DFT results

| formula | symmetry | case | method | remark | result | expt. |
|---|---|---|---|---|---|---|
| Ti<sub>3</sub>NbN<sub>4</sub> | P4/mmm, tetragonal | - | PET-MAD-S 1.6 (machine-learned potential) | - | VRH shear modulus G 128.4 GPa; VRH Young's modulus 331.5 GPa; second-order elastic constant C<sub>11</sub> 432.4 GPa; second-order elastic constant C<sub>12</sub> 244.4 GPa; second-order elastic constant C<sub>13</sub> 112.5 GPa; second-order elastic constant C<sub>33</sub> 576.0 GPa | - |
| NbHfN<sub>2</sub> | P-6m2, hexagonal | - | r2SCAN meta-GGA | - | density of states N(E) averaged over approximately E<sub>F</sub> ± 0.2 eV 0.332 states/eV per atom; ⟨v<sub>F</sub>⟩ 4.657 10⁵ m/s; VRH shear modulus G 174.1 GPa; VRH Young's modulus 437.6 GPa; second-order elastic constant C<sub>11</sub> 560.8 GPa; second-order elastic constant C<sub>12</sub> 186.2 GPa | - |
| ZnBeTe<sub>2</sub> | P-4m2, tetragonal | - | PET-OMAD-S (machine-learned potential) | - | VRH shear modulus G 31.27 GPa; VRH Young's modulus 78.47 GPa; ω<sub>max</sub>(Γ) of the simulation cell 473.7 cm-1; ΔE<sub>mix</sub> vs. F-43m ZnTe and F-43m BeTe 15.43 meV per atom; VRH Poisson's ratio 0.255; polycrystalline longitudinal sound velocity 4.163 km s⁻¹ | - |
| δ-titanium mononitride | - | uniaxial strain ∥ [111]: +1% | GFN1-xTB (tight binding) | - | cell volume per atom 9 Å³/atom | unstrained TiN (Fm-3m): volume = 9.49 Å³/atom (diffraction) |
| NaCl-type scandium phosphide | - | - | PET-OMat-S (machine-learned potential) | - | VRH shear modulus G 59.37 GPa; VRH Young's modulus 146.3 GPa; second-order elastic constant C<sub>11</sub> 207.3 GPa; second-order elastic constant C<sub>12</sub> 33.14 GPa; second-order elastic constant C<sub>44</sub> 45.73 GPa; VRH Poisson's ratio 0.233 | - |
| rock salt indium(III) nitride | Fm-3m, cubic | - | DFT (PBEsol) | - | mass density 8.523 g cm⁻³; average distance from each atom to its closest neighbor 2.324 angstrom; unit-cell edge length a 4.648 angstrom; mean nearest-neighbour (NN) distance of indium for a coordination number of 6 2.324 angstrom | InN (P63mc): density = 6.81 g/cm³ (298 K) |
| NiYSb | F-43m, cubic | uniaxial strain ∥ [001]: +1.5% | GW (G₀W₀@PBE) | - | calculated VBM–CBM gap 0.8 eV | - |
| rock salt potassium fluoride | - | at a pressure of 5 GPa | rSCAN | without LO-TO splitting | ω<sub>max</sub>(Γ) 253 cm-1 | KF (Fm-3m) at ambient pressure: highest zone-centre phonon = 185.8 cm⁻¹ |
| PbSnSeTe | R3m | - | DFT-LDA | - | cell volume per atom 29 Å³/atom | - |
| AlMoNbTi | F-43m, cubic | - | DFT-LDA | - | ⟨v<sub>F</sub>⟩ 2.216 10⁵ m/s | - |
| hexagonal diamond silicon | P6<sub>3</sub>/mmc, hexagonal | shear strain of +1.5% between the [1-100] and [11-20] directions | LAK | - | lowest optical-branch frequency at the BZ center (negative for an imaginary mode) 100.4 cm-1 | - |
| cubic rhenium trioxide | - | (001) in-plane biaxial strain of +2.4% | DFT (PBEsol) | doubtful | resistivity ρ at 300 K 7 μΩ cm | unstrained ReO3 (Pm-3m): resistivity = 10 μΩ cm (300 K) |